Calculated properties

- ScAlN2 in P3m1, on the lattice of InAlN2: r2SCAN+rVV10 calculated bandgap energy 3.33 eV
- Ba2ZrTiO6 in P4/mmm, +2% biaxial strain in the (100) plane: PBE0 calculated bandgap energy 4.30 eV; vs measured: unstrained Ba2ZrTiO6 (alloy, Pm-3m): band gap 3.3 eV (diffuse reflectance)
- BaCaF4 in P4/mmm, +2% biaxial strain in the (001) plane: HSE06@PBE calculated bandgap energy 8.31 eV
- Co3Pt2Ni3 in P-4m2, -1% biaxial strain in the (001) plane: PBEsol calculated bandgap energy 0.00 eV
- HgCdS2 in P63mc, on the lattice of HgZnS2: PBE calculated bandgap energy 0.41 eV
- orthorhombic BiNiO3 in Pnma, +3% biaxial strain in the (001) plane: PBE calculated bandgap energy 0.00 eV; vs measured: unstrained BiNiO3 (triclinic distorted perovskite, P-1): band gap 1.1 eV (powder, soft X-ray emission and absorption)
- tetragonal ordered W0.5Mo0.5O3 in No. 123, at 6 GPa: HSE06@PBE calculated bandgap energy 1.80 eV
- tetragonal SnCdO2 in No. 99, cell parameters taken from PbSnO2: HSE06@PBE calculated bandgap energy 1.15 eV
- B2 PdCu in No. 221, (001) plane strained biaxially by +2%, remaining dimensions unchanged: PBEsol calculated bandgap energy 0.00 eV; vs measured: unstrained PdCu (Pm-3m): band gap 0 eV (metallic, no gap)
- trigonal Zn2HgCdSe4 in No. 156, biaxially strained by +2% in the (11-20) plane: r2SCAN calculated bandgap energy 0.30 eV
- TiSSe, two-dimensional structure: GFN1-xTB (tight binding) (remark: doubtful: the gap is so narrow that the bands may be crossed or inverted) calculated bandgap energy 0.13 eV
- tetragonal HfZrBa2O6 in No. 123: HSE06 calculated bandgap energy 4.78 eV